IrCo2 (P-3m1), -0.8% biaxial strain in the (0001) plane; LDA; net magnetization: 1.01 μB/atom
Bi3LaO8 (#8); PBEsol; m_e*: 2.09 m₀
In2PSb (#166); LDA; lowest optical phonon frequency at Γ (imaginary shown as negative): 81.53 cm-1
Ge2N2O (#44), +3% [010] uniaxial strain; PBEsol+D3(BJ); m_e*: 0.33 m₀
WS2, sheet, +0.5% biaxial strain in its plane; PBE; E(ε) − E(0): 0.727 meV atom⁻¹; average in-plane stress (tensile positive): 0.876 N/m
Zn8Cd2S8TeSe (#6); PBEsol; mean atomic volume: 21.4 Å^3/atom
Sn (#206); PBEsol; mean atomic volume: 33.3 Å^3/atom [experiment: Sn (I41/amd): volume 27.05 Å³/atom (diffraction)]
GaAl3Sb4 (#215), at a pressure of 3 GPa; PBE; mean atomic volume: 28.6 Å^3/atom
PbGeSi4N8 (#160); HSE06@PBE; calculated band-gap energy: 1.99 eV
Al2GaAsSb2 (#44), at a pressure of 6 GPa; PBE; mean atomic volume: 25.6 Å^3/atom
ilmenite-type NbNaO3 (#148); MACE-MPA-0 (machine-learned potential); mean atomic volume: 13.5 Å^3/atom [experiment: volume 12.83 Å³/atom (diffraction)]
TiMoN2 (R-3m); PET-OMAD-S (machine-learned potential); mean atomic volume: 9.6 Å^3/atom
MnO2 (Pnnm), +3% uniaxial strain along [001], other dimensions held; PBEsol; density of states N(E) averaged over approximately E_F ± 0.2 eV: 0.211 states/eV per atom; largest single-site spin moment (m_max): 2.502 Bohr magnetons; E(ε) − E(0): 10.52 meV atom⁻¹; σ (uniaxial, tension positive): 12.93 GPa [experiment: unstrained MnO2 (P42/mnm): ordered moment 2.34 μB (for Mn)]
SnMgO2 (#99), at a pressure of 4 GPa; r²SCAN+D3(BJ); m_e*: 1.17 m₀
Sr2HfSnO6 (C2/m); mBJ; m_e*: 0.52 m₀
TaCu3As2I2 (#35), under biaxial strain of -0.75% in the (010) plane; PBEsol; lattice constant a: 8.010 Å; b lattice parameter: 8.202 Å; unit-cell parameter c: 5.756 Å; density ρ: 6.808 g/cm^3; average nearest-neighbour interatomic distance: 2.442 Å; shortest bond length from Cu to its first coordination sphere: 2.370 Å
InB5N4P2 (#8); rev-vdW-DF2; mean bond length between the In site and its 3 nearest neighbours: 2.051 Å
HfSi2N4 (#9); PBE0@PBE; calculated lowest direct band-gap energy E_dir: 3.983 eV
Na2F (#164); LDA; density of states N(E) averaged over approximately E_F ± 0.2 eV: 0.154 states/eV per atom; Fermi-surface average of v_F: 8.265 10⁵ m/s
In2CoAu6Pd (#156); PBE (remark: not the ground state); formation enthalpy: 0.04 eV/atom
Re2S3Se (#160); PET-OMat-S (machine-learned potential) (remark: doubtful: it includes the strain energy of another functional's geometry); formation enthalpy: -0.21 eV/atom
TaWCN (Pmm2), +1% biaxial strain in the (001) plane; MACE-MPA-0 (machine-learned potential); mean atomic volume: 10.7 Å^3/atom
MoWAl2N4 (P3m1); PBE; density of states N(E) averaged over approximately E_F ± 0.4 eV: 0.581 states/eV per atom
Al3ScO6 (#164); rigid-ion Morse (force field); mean atomic volume: 9.5 Å^3/atom
GaZn2Si (#225), at a pressure of 12 GPa; r2SCAN (remark: doubtful: the k-mesh, or the interpolation on it, may be too coarse); density of states N(E) averaged over approximately E_F ± 0.2 eV: 0.402 states/eV per atom; Fermi-surface average of v_F: 11.89 10⁵ m/s
Zn3Se2Te (#44); LDA; lowest optical phonon frequency at Γ (imaginary shown as negative): 58.83 cm-1
Ca6Mg17Mn6 (Fm-3m); PBE; net magnetization: 0.78 μB/atom
YLuO3 (#156), under biaxial strain of +1% in the (0001) plane; PET-OMat-S (machine-learned potential); E(ε) − E(0): 2.373 meV atom⁻¹; half-trace of the in-plane stress tensor (compression negative): 2.826 GPa
SnPbSTe (#160); PET-OMAD-S (machine-learned potential) (remark: without LO-TO splitting); highest-frequency Γ mode without LO–TO splitting: 165 cm-1
CdB2I8 (#164), in the unit cell of MgB2I8; HSE06@PBE; calculated band-gap energy: 1.27 eV
ZrP2 (#62); MACE-MPA-0 (machine-learned potential); mean atomic volume: 16.2 Å^3/atom [experiment: volume 16.69 Å³/atom (diffraction)]
rocksalt ZrN; LDA (VWN); density of states N(E) averaged over approximately E_F ± 0.2 eV: 0.330 states/eV per atom; Fermi-surface average of v_F: 10.28 10⁵ m/s